[GGA-PBEsol] BaSrZr2O6 (P4/mmm), +2.4% biaxial strain in the (001) plane: unit-cell parameter a = 6.028 Å, cell length c = 4.117 Å, calculated density = 5.588 g/cm3, mean distance to the closest neighbouring atom = 2.269 Å, shortest Zr nearest-neighbour distance = 2.058 Å, d_max from Zr to its first coordination shell = 2.131 Å
[r2SCAN0] YNbO4 (Pmn21): computed minimum direct band gap = 5.180 eV; vs measured: YNbO4 (C2/c): band gap 4.1 eV (powder, absorption edge and luminescence excitation)
[BLYP] IrCo₅MoW (Amm2, No. 38): density of states N(E) averaged over approximately EF ± 0.2 eV = 0.794 states/eV per atom, spin polarization ratio near the Fermi energy = 1.46 %, largest on-site spin moment = 0.597 μB
[SCAN] H₂MnFeO₄ (Pmc2₁, No. 26), external pressure of 2 GPa: total magnetic moment per atom = 0.1 Bohr magnetons per atom